ZnCd3O4 (P-43m), -1% biaxial strain in the (001) plane / HSE06+D3(BJ)-ATM / computed band gap E$_g$ 1.19 eV [measured: unstrained ZnCd3O4 (alloy, Fm-3m): optical gap 2.8 eV]
W$_2$SSe$_2$Te (Cm), +1.2% shear strain between [001] and [010] / HSE06@PBE / computed band gap E$_g$ 1.25 eV
HfSTe, 2D sheet, +0.75% biaxial strain in its plane / PET-MAD-S 1.6+D3(BJ) (machine-learned potential) / minimum optical phonon frequency ω$_{min}$ at the Γ point (imaginary modes negative) 68.90 cm-1
MoCo$_3$ (Pm$\bar{3}$m), on the lattice of NbCo3 / PBEsol / average nearest-neighbor distance 2.534 Å / mean distance d$_{avg}$ of the 12 nearest atoms from the Mo site 2.534 Å
WS$_2$, 2D sheet, +4.5% uniaxial strain along a shortest lattice vector / PBE / minimum optical phonon frequency ω$_{min}$ at the Γ point (imaginary modes negative) 276.6 cm-1
bcc Ta / MS2 / K$_0$ 212 GPa [measured: bulk modulus 196.1 GPa (300 K, from single-crystal elastic constants)]
CoPt$_2$Ni (P3m1) / r²SCAN / lattice parameter a 2.684 Å / unit-cell edge length c 8.602 Å / mass per unit volume 15.72 g/cm3 / average nearest-neighbor distance 2.522 Å
TaCoIr (Imma) / PBEsol / mean atomic volume 14.0 Å^3/atom
Sr$_2$ZrSnO$_6$ (I4/m), +1.6% uniaxial strain along [001] / PBEsol / minimum optical phonon frequency ω$_{min}$ at the Γ point (imaginary modes negative) -62.87 cm-1 / mean high-frequency relative permittivity 4.386 / long-wavelength index of refraction (isotropic average) 2.094 / n$_e$ − n$_o$ 0.033
MgZn$_4$S$_4$Se (R3m), +2.4% biaxial strain in the (0001) plane, other dimensions held / PBEsol / computed band gap E$_g$ 1.51 eV
InAl$_2$ (P$\bar{3}$m1) / PBE / formation energy 0.16 eV/atom
WAl$_2$ (I4$_1$/amd), at 4 GPa / PBE / density of states N(E) averaged over approximately E$_F$ ± 0.4 eV 0.705 states/eV per atom
cubic ZnS / r²SCAN / mean atomic volume 19.6 Å^3/atom [measured: volume 19.09 Å³/atom (diffraction)]
CuSn$_4$As$_3$ (P$\bar{6}$m2) / SCAN (remark: doubtful: it includes the strain energy of another functional's geometry) / formation energy 0.23 eV/atom
WHf$_3$S$_4$Te$_4$ (P3m1) / rVV10 / computed band gap E$_g$ 0.00 eV
Li$_4$VO$_4$ (I$\bar{4}$) / PET-OMat-S (machine-learned potential) / K$_0$ 56 GPa
ZnLa2P2Te (P-6m2), +1.5% biaxial strain in the (0001) plane / PET-MAD-S 1.6 (machine-learned potential) / E(ε) − E(0) 3.596 meV per atom / mean in-plane stress σ$_∥$ (positive = tensile) 1.143 GPa
Cd$_3$Hg$_3$S$_5$Se (P3m1) / PBEsol / mean atomic volume 25.7 Å^3/atom
WMoS$_2$Se$_2$ (P$\bar{6}$m2), -1% biaxial strain in the (0001) plane / PBE+D3(BJ) / minimum optical phonon frequency ω$_{min}$ at the Γ point (imaginary modes negative) 33.11 cm-1
AlB$_3$N$_2$P$_2$ (P3m1), +2.4% biaxial strain in the (0001) plane, other dimensions held / r²SCAN / density of states N(E) averaged over approximately E$_F$ ± 0.2 eV 0.173 states/eV per atom
ordered Zn$_3$P$_{0.5}$As$_{1.5}$ (R$\bar{3}$m) / SevenNet-0 (machine-learned potential) (remark: without LO-TO splitting) / highest phonon wavenumber at q = 0 (without LO–TO splitting) 260 cm-1
In$_4$P$_2$AsSb (Pmm2) / SevenNet-l3i5 (machine-learned potential) / Debye temperature Θ$_D$ from the average sound velocity 231.5 K
GaAl2BN4 (Fmm2) / PET-MAD-S 1.6 (machine-learned potential) / mean atomic volume 9.4 Å^3/atom
YInGa$_2$O$_6$ (P$\bar{3}$m1) / PBE / conduction-band effective mass 0.28 m_e